[GW (G0W0@PBE)] Sc3AlN4 in P-6m2, No. 187: calculated minimum direct energy gap = 2.851 eV
[PBE] cubic calcium fluoride, -1.5% biaxial strain in (001), no Poisson relaxation: electron effective mass m* = 0.56 m_0
[PET-MAD-S 1.6 (machine-learned potential)] ZB indium phosphide, ε_[110] = -1.2%, uniaxial: V/N = 25.6 Å³ per atom [experiment: unstrained InP (F-43m): volume = 25.41 Å³/atom (diffraction)]
[HSE06] anatase-type zirconia: calculated minimum direct energy gap = 5.829 eV [experiment: ZrO2 (monoclinic, P21/c): smallest direct gap = 5.3 eV (electron energy loss spectroscopy)]
[PBEsol] β-NiGa, in the NiAl lattice: average DOS within approximately ±0.2 eV of the Fermi level = 0.420 states/eV per atom, ⟨vF⟩ = 7.095 10⁵ m/s, maximum local spin moment = 0.000 μB
[PBE] WC-type zirconium monotelluride: ⟨vF⟩ = 2.611 10⁵ m/s
[PBEsol] TaCo2Ag in P4/mmm, No. 123: cell length a = 3.955 Å, lattice constant c = 3.354 Å, D_calc = 12.87 g cm⁻³, avg. NN distance rNN = 2.593 Å
[HSEsol] TiSi2C3 in I-4m2, No. 119, (001) biaxial strain, ε = +2%: calculated minimum direct energy gap = 1.661 eV
[LDA] rock-salt HfN in Fm-3m, at 3 GPa: calculated energy gap = 0.00 eV [experiment: HfN (Fm-3m) at ambient pressure: band gap = 0 eV (a metal, no gap)]
[PW91] rock-salt ZnO in Fm-3m: V/N = 10.1 Å³ per atom [experiment: ZnO (P63mc): volume = 11.90 Å³/atom (298 K, diffraction)]
[PBEsol] LaRh2B2C in I4/mmm, on the lattice of LaNi2B2C: calculated energy gap = 0.00 eV
[GW (G0W0@PBE)] half-Heusler TiPdGe, pressurized to 5 GPa: calculated minimum direct energy gap = 1.960 eV
[SevenNet-l3i5 (machine-learned potential)] WNbAlC in P-6m2: formation enthalpy = -0.29 eV atom⁻¹
[PBEsol] B2 ScCd in Pm-3m: average DOS within approximately ±0.4 eV of the Fermi level = 0.973 states/eV per atom, G_VRH = 36.28 GPa, aggregate Young's modulus Y (VRH) = 93.98 GPa, C11 = 97.01 GPa, C12 = 66.28 GPa, C44 = 63.67 GPa
[PBE] ScOs2 in P63/mmc: calculated energy gap = 0.00 eV [experiment: band gap = 0 eV (a metal, no gap)]
[r2SCAN] ZrTa2C3 in I4/mmm: V/N = 11.7 Å³ per atom